Simulation summary

GeSiTi2 in P-6m2
functional: GGA-PBEsol
mean atomic volume: 16.9 A^3/atom

Fe2B in I4/mcm
functional: PET-OMat-S (machine-learned potential)
mean atomic volume: 9.0 A^3/atom
experiment: volume = 9.24 Å³/atom (diffraction)

As2Na2Pd in Cmcm
functional: GGA-PBE
mean atomic volume: 23.4 A^3/atom

InGaMgO4 in R3m
functional: GGA-PBEsol
mean atomic volume: 11.7 A^3/atom

K2TaNbO6 in Fm-3m
functional: PW91
mean atomic volume: 13.0 A^3/atom

ScInN2 in P3m1
functional: GGA-PBEsol
mean atomic volume: 14.5 A^3/atom

RhPt in R-3m
functional: GGA-PBE
mean atomic volume: 14.8 A^3/atom

Hf2ZrS6 in C2/m
functional: PBE+D3(BJ)
mean atomic volume: 21.7 A^3/atom